DFT results

According to vdW-DF2, TiNb5Ge3 (space group R3, no. 146) has a density of states N(E) averaged over approximately EF ± 0.2 eV of 0.548 states/eV per atom. According to RPA@r2SCAN, ordered Ba0.5Ca0.5O (space group P4/mmm, no. 123) has an enthalpy of formation of -2.8 eV/atom. At the DFT-HSE06 level, NbSb6O12 (space group R-3, no. 148) (at the lattice parameters of NbBi6O12) shows a density of states N(E) averaged over approximately EF ± 0.4 eV of 0.294 states/eV per atom. As measured, unstrained MgAl2O4 (Fd-3m) has a volume of 9.45 Å³/atom (diffraction). At the rigid-ion Morse (force field) level, MgAl2O4 spinel (space group Fd-3m, no. 227) ((110) biaxial strain, ε = -0.5%) shows a volume per atom of 9 Å^3/atom. In the lab, unstrained Cr3Rh (A15, Pm-3n) shows a band gap of 0 eV (a metal, no gap). At the HISS level, A15 Cr3Rh (space group Pm-3n) (+4.5% shear strain between [110] and [001]) shows a computed band gap of 0.0 eV. At the PBEsol+D3 level, Mg3Cd3S4Se2 (space group P3m1, no. 156) ((0001) biaxial strain, ε = -3%) shows a directionally averaged hole effective mass (harmonic mean) of 0.451 m0. At the HSE06+D3 level, C10H8Br2F2Sb2Pt (space group P-1, no. 2) ((100) biaxial strain, ε∥ = +2%, ε⊥ = 0) shows a computed minimum vertical band gap of 0.965 eV, an E_strained − E_unstrained of 0.717 meV/atom and a ⟨σ∥⟩ (tension positive) of 0.521 GPa. According to DFT-r2SCAN, PbHg2BeTe4 (space group R3m, no. 160) has a volume per atom of 35 Å^3/atom. At the DFT-PBEsol level, orthopyroxene MgGeO3 shows a directionally averaged hole effective mass (harmonic mean) of 6.044 m0. At the LC-ωPBE level, NaAgI6 (space group P-1, no. 2) ((001) biaxial strain, ε = +0.75%) (remark: doubtful: it relaxed to a cell whose proportions differ from the given one's by over 8%) shows a computed minimum vertical band gap of 5.469 eV, an E_strained − E_unstrained of 0.191 meV/atom and a ⟨σ∥⟩ (tension positive) of 0.090 GPa. In the lab, C32H34N2O2S2 (P-1) shows a = 5.055, b = 8.317, c = 16.473 Å (single crystal, 173 K, single-crystal X-ray diffraction, on the paper's own axes). According to r2SCAN+D3(BJ), C32H34N2O2S2 (space group P-1) (at 1.5 GPa) has a unit-cell parameter c of 15.41 Å, a density of 1.533 g/cm3, a ⟨dNN⟩ of 1.163 Å, a smallest first-neighbour distance of nitrogen of 1.380 Å, a largest N–ligand distance in the first coordination shell of 1.444 Å and a ΔV/V of -8.874 %. At the vdW-DF3-opt1 level, C6H16O4P2 (space group P-1, no. 2) shows an electron effective mass m* of 1.13 m0.